DFT results

crystal & symmetry & case & functional & remark & result & experiment \\
\hline
Ni₃Cr₂S₆ & P3̄1m, #162 & - & r2SCAN+rVV10 & - & formation energy per atom -0.69 eV atom⁻¹ & - \\
Cs2NaOsO6 & Fmm2 & - & DFT (r2SCAN) & - & volume per atom 17.0 Å^3/atom & - \\
FrMnF₃ & P6₃/mmc, #194 & - & DFT (r2SCAN) & - & computed minimum direct band gap 3.22 eV & - \\
EuAl2Si2 & P-3m1 & - & DFT (r2SCAN) & the magnetic order is undecided & net spin moment 1.38 Bohr magnetons per atom & saturation moment per atom = 1.4 μB (single crystal, in a saturating field, 2 K, SQUID magnetisation) \\
ScCrIr₂B₂ & Cmmm, #65 & - & DFT (r2SCAN) & - & ρ 11.14 g/cm³; cohesion energy 6.25 eV atom⁻¹; N(EF) 0.30 per eV per atom & - \\
Cs₃AlO₃ & C2/m, #12 & - & G0W0 with the Bethe-Salpeter equation (from r2SCAN) & - & lowest direct exciton energy (G0W0+BSE) 4.58 eV; computed exciton binding energy included in the optical gap 0.66 eV & - \\
spinel ZnCr₂Se₄ & - & - & DFT (r2SCAN) & - & volume per atom 20.9 Å^3/atom & - \\
CrTiO₃ & Cc, #9 & double counting: following, kelvin: 600 & PBEsol+DMFT at 600 K, paramagnetic & - & largest long-lived local moment of the paramagnet along a single axis from dynamical mean-field theory 2.9 μ_B; largest equal-time local moment ⟨m_z²⟩^(1/2) from dynamical mean-field theory (DMFT) 3.02 μ_B & - \\
Si₄As₂S₁₁ & Amm2, #38 & - & hybrid DFT (HSE06) & - & computed minimum direct band gap 3.48 eV & - \\
Ba₃Al₅ & R3̄m, #166 & - & DFT (r2SCAN) & - & formation energy per atom -0.28 eV atom⁻¹ & - \\
Sc₃TeI₇ & P3m1, #156 & - & vdW-DF-cx & - & ρ 4.95 g/cm³; ΔE vs. competing phases 12 meV atom⁻¹ & - \\
K2Ga2Ti3O10 & R3 & - & DFT (r2SCAN) & - & ρ 4.20 g/cm³; ΔE vs. competing phases 88 meV atom⁻¹; cohesion energy 5.61 eV atom⁻¹ & - \\
NaFeCoAs2 & P4/nmm & - & DFT (r2SCAN) & - & ρ 4.62 g/cm³; ΔE vs. competing phases 108 meV atom⁻¹; cohesion energy 3.49 eV atom⁻¹; N(EF) 0.34 per eV per atom & - \\
YIr₂PtGa₂ & Cmmm, #65 & - & DFT (r2SCAN) & - & computed VBM–CBM gap 0.00 eV & - \\
VSn₂ & Fddd, #70 & - & DFT (PBE) & - & net spin moment 0.00 Bohr magnetons per atom & - \\
La₂NCl₃ & Ibam, #72 & - & DFT (r2SCAN) & - & formation energy per atom -2.55 eV atom⁻¹ & - \\
RbMn₂NTe & I4mm, #107 & - & DFT (r2SCAN) & - & ρ 4.98 g/cm³; cohesion energy 3.40 eV atom⁻¹ & - \\
Na2PuF6 & P3 & - & DFT (r2SCAN) & - & ρ 6.01 g/cm³; ΔE vs. competing phases 7 meV atom⁻¹; cohesion energy 4.73 eV atom⁻¹ & - \\
CdP₈Te & Pc, #7 & - & r2SCAN+rVV10 & - & volume per atom 23.8 Å^3/atom & - \\
LiMnAs & P4/nmm & - & r2SCAN+rVV10 & - & ρ 4.23 g/cm³; cohesion energy 3.41 eV atom⁻¹ & density = 4.02 g/cm³ (LiMnP type, measured density) \\
NiCrF₆ & R3̄, #148 & - & DFT (r2SCAN) & - & formation energy per atom -2.58 eV atom⁻¹ & - \\
Tl6SCl4 & P4/mnc & - & G0W0 with spin-orbit coupling & - & computed VBM–CBM gap 2.54 eV & - \\
Li₃Fe₂(PO₄)₃ & R3̄, #148 & - & r2SCAN+U & - & volume per atom 11.3 Å^3/atom & volume = 11.19 Å³/atom (diffraction) \\
CsRbTlCl₃ & I4/mmm, #139 & - & DFT (r2SCAN) & - & net spin moment 0.00 Bohr magnetons per atom & - \\
Ti4FeP & I422 & - & DFT (r2SCAN) & - & net spin moment 0.00 Bohr magnetons per atom & - \\
CsK₂BeCl₅ & I4/mcm, #140 & - & r2SCAN+rVV10 & - & net spin moment 0.00 Bohr magnetons per atom & - \\
NaBa2Nb3O10 & Amm2 & - & DFT (r2SCAN) & - & volume per atom 14.4 Å^3/atom & - \\
Si(NH₃)H₂I₂ & Pmn2₁, #31 & - & r2SCAN+D4 & - & net spin moment 0.00 Bohr magnetons per atom & - \\
alpha-GaPO4 & P3121 & - & G0W0 with the Bethe-Salpeter equation (from r2SCAN) & estimated for the indirect exciton, with the direct one at 7.46 eV & computed optical band gap (G0W0-BSE) 7.33 eV & band gap = 7.1 eV \\
MgNb2N4 & Cc & compare: mixture & LDA against the same mixture & - & E(compound) − E(competing-phase mixture) in DFT-LDA 18 meV atom⁻¹ & - \\
melilite-type Ba₂FeGe₂O₇ & - & - & r2SCAN+U & - & volume per atom 16.6 Å^3/atom & - \\
KCdP & P6₃/mmc, #194 & - & HSEsol & - & formation energy per atom -0.40 eV atom⁻¹ & - \\